First-principles data

HSE run on ErZnAsO (P4/nmm, #129) (remark: 4f levels left out) finished: theoretical band gap = 1.74 eV
r²SCAN run on indium titanate (Pnma, #62) finished: formation energy = -2.40 eV per atom
r²SCAN run on La₂N (R3̄m, #166), (101̄7) slab finished: surface energy = 0.68 J/m²
HSE run on Na₂UTiO₆ (P2₁/c, #14) finished: theoretical least direct gap = 3.85 eV
r²SCAN run on ZrMnGe (Pnma, #62), (112) slab finished: surface energy = 1.75 J/m²
r²SCAN run on Hf₂Rh₃Cd (P3̄m1, #164), (101̄3) slab finished: surface energy = 1.73 J/m²
r²SCAN run on cubic zinc monosulfide finished: volume = 19.6 Å³ per atom; vs experiment: volume = 19.09 Å³/atom (diffraction)
r²SCAN run on CeRhCd (Cmcm, #63) (remark: the magnetic order is undecided) finished: magnetic moment = 0.00 μB per atom
HSE run on CdGeO3 ilmenite (R-3) finished: formation energy = -1.48 eV per atom
RPBE run on CoZn13 (C2/m), (110) surface (remark: on (110), next to Zn) finished: barrier to splitting gaseous CO2 in RPBE = 1.11 eV, energy of CO2's fragments side by side in RPBE = 0.90 eV, transition-state energy for splitting CO2 in RPBE = 1.11 eV
r2SCAN+U run on Ca₂Mo₃O₈ (P1̄, #2) finished: bulk modulus = 125 GPa
RPA, on RPBE's structures run on CaRh6Si3As (P-6m2), (10-11) surface finished: adsorption energy of CO in the RPA = -1.78 eV
optB86b-vdW run on PbGeSe₂ (Pmc2₁, #26) finished: density = 6.67 g/cm³, energy above competing phases = 38 meV/atom
r2SCAN+rVV10 run on Sr₂Pd₂Sn (C2/c, #15) finished: elongation of the equilibrium shape = 1.01, flatness of the equilibrium shape = 1.03, share of the equilibrium shape on its main form of face = 19 %, mean surface energy of the equilibrium shape = 0.889 J/m², formation energy of a 5 nm particle = -0.584 eV per atom, sphericity of the equilibrium shape = 0.96
r²SCAN run on NbW4 (R-3m), (11-20) surface (remark: on (11−20), with the saddle 0.37 eV below the gas) finished: barrier to splitting gaseous H2O in r2SCAN = 0.00 eV
r²SCAN run on orthorhombic TiNiSi (Pnma, #62), interstitial He atom (Heᵢ) finished: binding energy of one added He atom = -3.74 eV, volume that one added He atom takes up = 6.0 Å³, change of the cell's net moment with one He atom added = 0.00 μB